Calculated properties

PBE+D3 run on C14 TiCr2 in P63/mmc finished: lattice constant a = 4.830 angstrom, unit cell dimension c = 7.736 angstrom [observed: a = 4.932, c = 8.005 Å (diffraction)]
vdW-DF3-opt2 run on orthorhombic Ca₂CuO₃ in Immm finished: lattice constant a = 3.234 angstrom, lattice constant b = 3.795 angstrom, unit cell dimension c = 12.089 angstrom [observed: a = 3.259, b = 3.779, c = 12.239 Å (diffraction, on the paper's own axes)]